r2SCAN+rVV10 run on Ca2BrClF2 (P4mm) (remark: without LO-TO splitting) finished: top optical phonon = 355 cm-1
r2SCAN+U run on Ni3Mo2O8(SeO3) (P-1) (remark: without LO-TO splitting) finished: top optical phonon = 984 cm-1
r2SCAN run on alpha-rhodium(III) oxide (remark: without LO-TO splitting) finished: top optical phonon = 627 cm-1
r2SCAN+rVV10 run on PtS2 (P63mc) (remark: without LO-TO splitting) finished: top optical phonon = 346 cm-1; vs lab value: PtS2 (P-3m1): highest zone-centre phonon = 343 cm⁻¹ (film, Raman)